Within LDA (VWN), the (001) surface of FeB-type TiSi [Pnma] (19.9 Å film) is found to have a near-Fermi-level density of states (DOS, window half-width ≈ 0.2 eV) of 0.599 states/eV per atom.

The (111) surface of L12 AuCu3 [Pm-3m] (12.9 Å film) was studied in PBEsol, where its near-Fermi-level density of states (DOS, window half-width ≈ 0.2 eV) equals 0.275 states/eV per atom.

An isolated sheet of WNbS2Se2 [Cm, #8] (number of layers: 1) was studied in r2SCAN+rVV10, where its near-Fermi-level density of states (DOS, window half-width ≈ 0.2 eV) equals 0.591 states/eV per atom.

Within r2SCAN, the (0001) facet of Al2Ni9Ge [P-3m1, #164] (18.3 Å thick film) is found to have a near-Fermi-level density of states (DOS, window half-width ≈ 0.2 eV) of 0.654 states/eV per atom, a spin polarization around the Fermi energy of -57.74 % and a largest atomic spin magnetic moment of 0.424 Bohr magnetons.

Within LDA, a film, in (10-10) orientation, of CdO (ca. 12 Å thick, outermost cadmium exchanged for copper) is found to have a near-Fermi-level density of states (DOS, window half-width ≈ 0.2 eV) of 0.372 states/eV per atom, a spin polarization around the Fermi energy of -9.92 % and a largest atomic spin magnetic moment of 0.254 Bohr magnetons.

Within PBEsol, L12 Pd3La (remark: doubtful) is found to have a near-Fermi-level density of states (DOS, window half-width ≈ 0.2 eV) of 0.246 states/eV per atom.

The (010) facet of NiIrGe2 [P21/m, #11] (5.4 Å thick film) was studied in PW91, where its near-Fermi-level density of states (DOS, window half-width ≈ 0.2 eV) equals 0.530 states/eV per atom.

Within r2SCAN, AlCo2Nb [P4/mmm, #123] is found to have a near-Fermi-level density of states (DOS, window half-width ≈ 0.2 eV) of 0.678 states/eV per atom and a Fermi velocity averaged over the Fermi surface of 4.136 10⁵ m/s.

Within PBEsol, the (010) facet of NiCoB2 [Amm2, #38] (4.3 Å thick film) is found to have a near-Fermi-level density of states (DOS, window half-width ≈ 0.2 eV) of 0.636 states/eV per atom.

GaMg2Li [Fm-3m, #225] was studied in r2SCAN, where its near-Fermi-level density of states (DOS, window half-width ≈ 0.2 eV) equals 0.200 states/eV per atom and its Fermi velocity averaged over the Fermi surface equals 6.592 10⁵ m/s.

The (001) facet of ordered W0.5Mo0.5 [Imma, #74] (8.9 Å thick film) was studied in LDA (VWN), where its near-Fermi-level density of states (DOS, window half-width ≈ 0.2 eV) equals 0.868 states/eV per atom.

Within PBEsol, the (100) facet of PtCoFe [Imm2, #44] (6.6 Å thick film) is found to have a near-Fermi-level density of states (DOS, window half-width ≈ 0.2 eV) of 1.066 states/eV per atom, a spin polarization around the Fermi energy of -54.79 % and a largest atomic spin magnetic moment of 2.983 Bohr magnetons.

Within PBEsol, Fe2B [I4/mcm, #140] is found to have a near-Fermi-level density of states (DOS, window half-width ≈ 0.2 eV) of 0.832 states/eV per atom, a spin polarization around the Fermi energy of -10.07 % and a largest atomic spin magnetic moment of 1.655 Bohr magnetons. Measurements on it find an ordered moment of 1.9 μB (tetragonal CuAl2-type, for Fe).

Within vdW-DF-cx, Zr2HfCN2 [Immm, #71] is found to have a near-Fermi-level density of states (DOS, window half-width ≈ 0.2 eV) of 0.270 states/eV per atom.

Within PBEsol, the (010) facet of NiCoGeSi [P21/m, #11] (4.9 Å thick film) is found to have a near-Fermi-level density of states (DOS, window half-width ≈ 0.2 eV) of 0.637 states/eV per atom.

The (10-10) surface of NbTiN2 [P-3m1] (5.0 Å film) was studied in r2SCAN, where its near-Fermi-level density of states (DOS, window half-width ≈ 0.2 eV) equals 0.601 states/eV per atom.

Within RPBE, the (010) facet of Sn4Cu3Au [C2/m, #12] (10.5 Å thick film) is found to have a near-Fermi-level density of states (DOS, window half-width ≈ 0.2 eV) of 0.336 states/eV per atom.

The (110) surface of fluorite-type Al2Cu [Fm-3m] (10.1 Å film) was studied in PBEsol, where its near-Fermi-level density of states (DOS, window half-width ≈ 0.2 eV) equals 0.337 states/eV per atom.

The (110) facet of Al4W [I4/m, #87] (4.6 Å thick film) was studied in BLYP, where its near-Fermi-level density of states (DOS, window half-width ≈ 0.2 eV) equals 0.811 states/eV per atom.

Within PBEsol, the (110) facet of B2 MgAu (13.8 Å thick film) is found to have a near-Fermi-level density of states (DOS, window half-width ≈ 0.2 eV) of 0.291 states/eV per atom.

Ru2VTa [P4/mmm, #123] was studied in WC, where its near-Fermi-level density of states (DOS, window half-width ≈ 0.2 eV) equals 0.964 states/eV per atom and its Fermi velocity averaged over the Fermi surface equals 3.470 10⁵ m/s.

Within PBE, Ga2Ca [P63/mmc, #194] is found to have a near-Fermi-level density of states (DOS, window half-width ≈ 0.2 eV) of 0.142 states/eV per atom.

Within PBEsol, the (110) surface of LaNiSi [I41md] (5.8 Å film) is found to have a near-Fermi-level density of states (DOS, window half-width ≈ 0.2 eV) of 0.803 states/eV per atom.

The (100) facet of AlTi [P4/nmm, #129] (7.0 Å thick film) was studied in r2SCAN+rVV10, where its near-Fermi-level density of states (DOS, window half-width ≈ 0.2 eV) equals 0.830 states/eV per atom.

A film, in (0001) orientation, of IrMn3 (ca. 8 Å thick, outermost manganese exchanged for magnesium) was studied in vdW-DF-cx, where its near-Fermi-level density of states (DOS, window half-width ≈ 0.2 eV) equals 0.978 states/eV per atom.

The (11-20) facet of IrRu [P-6m2, #187] (9.5 Å thick film) was studied in LDA, where its near-Fermi-level density of states (DOS, window half-width ≈ 0.2 eV) equals 1.377 states/eV per atom.

A film, in (101) orientation, of CuO (roughly 10 angstroms thick) was studied in RPBE+D3, where its near-Fermi-level density of states (DOS, window half-width ≈ 0.2 eV) equals 0.619 states/eV per atom.

Within r2SCAN+D3(BJ), an isolated sheet of 2H-TaS2 (number of layers: 1) is found to have a near-Fermi-level density of states (DOS, window half-width ≈ 0.2 eV) of 0.759 states/eV per atom.

PdNiSi2 [Pmm2] was studied in LDA, where its near-Fermi-level density of states (DOS, window half-width ≈ 0.2 eV) equals 0.288 states/eV per atom and its Fermi velocity averaged over the Fermi surface equals 6.138 10⁵ m/s.

Within r2SCAN, NiPt [P-6m2] is found to have a near-Fermi-level density of states (DOS, window half-width ≈ 0.2 eV) of 1.194 states/eV per atom, a spin polarization around the Fermi energy of -70.22 % and a largest atomic spin magnetic moment of 0.889 Bohr magnetons. Experimentally, Ni0.5Pt0.5 (alloy, Fm-3m) has an ordered moment of 0.28 μB (for Ni, magnetic diffuse neutron scattering).

Within WC, the (001) facet of NiCoSi4 [C2/m, #12] (12.8 Å thick film) is found to have a near-Fermi-level density of states (DOS, window half-width ≈ 0.2 eV) of 0.356 states/eV per atom.

Within PBEsol, a film, in (11-20) orientation, of PtCo (roughly 8 Å in thickness, a {110} face of the cubic parent, outermost cobalt substituted with iridium) is found to have a near-Fermi-level density of states (DOS, window half-width ≈ 0.2 eV) of 1.354 states/eV per atom, a spin polarization around the Fermi energy of -42.22 % and a largest atomic spin magnetic moment of 1.942 Bohr magnetons.